Calculated properties

ordered Ba0.75Sr0.25Se0.25Te0.75 in Amm2, no. 38; HSEsol (remark: doubtful: it includes the strain energy of another functional's geometry); ΔE_mix vs. Cmmm Ba4SeTe3 and Cmmm Sr4SeTe3: 12.70 meV per atom
monoclinic WO3 in P21/c; DFT (PBEsol); cell parameter a: 7.634 Å; length of lattice vector b: 7.511 Å; lattice parameter c: 10.78 Å; β (conventional cell): 134.8 deg [measured: a = 7.297, b = 7.528, c = 7.68 Å (monoclinic, powder, P21/n setting, XRD Rietveld refinement, on the paper's own axes)]
BaSrRu2O6 in I-42m, (100) surface, 11.1 Å film; HSE06 hybrid DFT (remark: doubtful); theoretical energy band gap: 0.65 eV
HfTi4N in P-1, no. 2, neutral Vac_Ti (13-fold site), 36-atom cell, from the pure elements; SevenNet-l3i5 (machine-learned potential); E_form: 2.03 eV
ordered InSn0.5Ge0.5Te2 in P2/m, no. 10; HSE06 hybrid DFT; formation energy: -0.22 eV per atom
ScV2Ga4(101) in I4/mmm, no. 139, 16.0 Å film; HSE06 hybrid DFT; near-Fermi-level density of states (DOS, window half-width ≈ 0.2 eV): 0.436 states/eV per atom
ordered In0.625Al0.375As0.5Sb0.5 in R3m, no. 160; r2SCAN meta-GGA; cell parameter a: 4.371 Å; lattice parameter c: 85.80 Å
Bi2Sb4Se3Te6 in P3m1, no. 156, neutral Vac_Te (site 1 of 6), 45-atom cell, from the pure elements; PET-OMat-S+D3(BJ) (machine-learned potential); E_form: 1.45 eV
ordered Bi2Se0.5Te2.5 in Imm2, no. 44; r2SCAN meta-GGA; atomic volume: 33.2 Å³/atom
Ta3Nb8 in C2/m, no. 12; HSE06 hybrid DFT; theoretical energy band gap: 0.00 eV
ordered VMoGe1.5Si2.5 in Amm2, no. 38, Zr_V (next to 3 Ge and 7 Si), 1 in 6; PET-OMat-S (machine-learned potential); ΔE_sub: 0.29 eV
Ag2HgSiSe2Te2 in C2, no. 5, Zn_Hg, 1 in 4; HSE06 hybrid DFT; theoretical maximum gap around the Fermi energy: 0.919 eV; theoretical energy separation between the highest filled and lowest empty states: 0.919 eV
MnCo4Ga5(110) in P4/mmm, no. 123, 5.9 Å film; HSE06 hybrid DFT; near-Fermi-level density of states (DOS, window half-width ≈ 0.2 eV): 0.199 states/eV per atom; largest local spin magnetic moment μ_spin: 4.089 Bohr magnetons
Pb6Se5Te(10-10) in P-3m1, no. 164, 11.3 Å film; rSCAN; ionization potential (IP): 5.06 eV
Ti12CuNi3 in I4/mmm, no. 139; r2SCAN meta-GGA; atomic volume: 15.3 Å³/atom
Ti4MoBi(100) in C2/m, no. 12, 14.3 Å film; HSEsol; work function: 3.46 eV
Sc4FeCo3 in Fmmm, no. 69; GAM; near-Fermi-level density of states (DOS, window half-width ≈ 0.4 eV): 1.017 states/eV per atom
Ca4InSb(101) in P4/mmm, no. 123, 17.2 Å film; PET-MAD-S 1.6 (machine-learned potential); surface energy: 0.53 J/m^2
La2TiZnBiAsO2 in I212121, no. 24; r2SCAN meta-GGA; density: 7.029 g/cm3; average nearest-neighbor distance ⟨dNN⟩: 2.505 Å; cell parameter a: 5.885 Å; length of lattice vector b: 5.932 Å; lattice parameter c: 19.13 Å; average bond length from As to its 4 closest atoms: 2.580 Å
FeN4 (iron tetranitride) in P-1, no. 2, (110)-oriented surface, 3.6 Å film; r2SCAN meta-GGA; ionization potential (IP): 5.05 eV
ordered Cd0.5Zn0.5S0.125Se0.875 in P3m1, no. 156, neutral Vac_Cd (site 4 of 4), 48-atom cell, from the pure elements; DFT (PBEsol); E_form: 2.73 eV
ordered GaP0.375As0.625 in P2, no. 3, neutral As_i, 32-atom cell; GW (G₀W₀@r2SCAN); theoretical maximum gap around the Fermi energy: 0.564 eV; theoretical energy separation between the highest filled and lowest empty states: 0.367 eV
Lu2Sc4Al2N in I4/mmm, no. 139; r2SCAN meta-GGA; atomic volume: 20.3 Å³/atom
Si7CGe6 in R3, no. 146, Ga_Si (site 3 of 3), 1 in 14; DFT (PBEsol); theoretical maximum gap around the Fermi energy: 0.361 eV; theoretical energy separation between the highest filled and lowest empty states: 0.000 eV
YZrP2 in R-3m, no. 166; HISS; near-Fermi-level density of states (DOS, window half-width ≈ 0.4 eV): 0.296 states/eV per atom
Cs2InCl5 in I4mm, no. 107, neutral Vac_Cs, 32-atom cell; DFT (PBEsol); net μ_spin per cell: 0.998 Bohr magnetons; largest local spin magnetic moment μ_spin: 0.045 Bohr magnetons
Sc3S2(0001) in R-3c, no. 167, 5.8 Å film; HSE06 hybrid DFT; work function: 4.33 eV
NiAlS2 in I-42d, no. 122; DFT-LDA; near-Fermi-level density of states (DOS, window half-width ≈ 0.2 eV): 0.691 states/eV per atom; spin polarization near the Fermi level: -39.56 %; largest local spin magnetic moment μ_spin: 0.688 Bohr magnetons
CaMgIn in I4/mmm, no. 139, Zn_Mg, 1 in 10; SevenNet-0 (machine-learned potential); ΔE_sub: 0.05 eV
PdNi2Al3(101) in P4/mmm, no. 123, 5.5 Å film; r2SCAN meta-GGA; near-Fermi-level density of states (DOS, window half-width ≈ 0.2 eV): 0.527 states/eV per atom
SrCa2Mg3O6 in C2/m, no. 12; rigid-ion Morse (force field); atomic volume: 12.2 Å³/atom
ordered In2S1.5Se1.5(100) in C2, no. 5, 4.9 Å film; TM (remark: doubtful: it includes the strain energy of another functional's geometry); surface energy: 0.40 J/m^2